| Compound | Space group | System | Theory | Remark | Result | experimental value |
|---|---|---|---|---|---|---|
| Zn2SSe | P3m1 | P3m1 order with 12% unlike pairs | Stillinger-Weber (force field) | - | relative energy E_rel (reference: P63mc ordering) -3.308 meV atom⁻¹ | - |
| indium sesquitelluride | - | 2D sheet | DFT (LDA) | - | E_vac − E_F 5.50 eV | - |
| B6P3AsSb2 | Pm | - | r2SCAN0 | - | calculated bandgap energy 1.92 eV | - |
| NaFeMnO4 | Imma | -0.75% uniaxial strain along [001] | DFT-PBE | - | cell parameter a 5.948 Å; cell length b 6.140 Å; unit-cell edge length c 8.713 Å; D_calc 4.128 g/cm^3; ⟨d_NN⟩ 1.976 Å; minimum distance from Na to its nearest neighbors 2.148 Å | - |
| gamma-trisilicon tetranitride | - | - | PBE+D4 | - | V/N 8.3 A^3/atom | Si3N4 (P63/m): volume 10.39 Å³/atom (150 K, diffraction) |
| VW3S7Se | P3m1 | biaxial ε_∥ = +2%, (0001) plane | PBE+D3(BJ) | - | out-of-plane strain ε_⊥ for the (0001) orientation -0.618 % | - |
| hexagonal α-dialuminum trisulfide | - | biaxial ε_∥ = +1%, (0001) plane | HSE06@PBE | - | calculated smallest direct gap 4.295 eV | unstrained Al2S3 (P61): band gap 4.1 eV |
| PdPtNi2 | P4mm | - | EAM (force field) | without LO-TO splitting | highest Γ-point phonon frequency 271 cm⁻¹ | - |
| indium(II) telluride | R3m | - | HSE06@PBE | - | calculated smallest direct gap 0.664 eV | InTe (tetragonal TlSe-type, I4/mcm): band gap 0.4 eV (77 K, scanning tunnelling spectroscopy) |
| ordered In0.75Al0.25P0.5As0.5 | Cm | same cell size and shape as Ga3AlP2As2 | vdW-DF-C09 | - | calculated bandgap energy 1.27 eV | - |
| Ti4C3N | R-3m | -2.25% biaxial strain in the (0001) plane, other dimensions held | DFT-PBE | - | D(E) averaged from about 0.2 eV below to about 0.2 eV above E_F 0.218 states/eV per atom; energy relative to the unstrained structure 21.74 meV atom⁻¹; mean in-plane normal stress in the tension-positive convention -15.92 GPa | - |
| PbSiGe2 | R3m | - | rSCAN | - | D(E) averaged from about 0.2 eV below to about 0.2 eV above E_F 0.104 states/eV per atom | - |
| IrRu2HfO8 | C2/m | uniaxial strain ε = -1.2% along [100] | DFT-PBE | - | V/N 11.3 A^3/atom | - |
| PtNi | R-3m | - | DFT-PBE | - | V/N 13.6 A^3/atom | - |
| columbium | - | - | DFT-PBEsol | - | V/N 17.4 A^3/atom | volume 18.56 Å³/atom (diffraction) |
| YInAlN3 | P3m1 | - | DFT-PBE | - | calculated smallest direct gap 1.835 eV | - |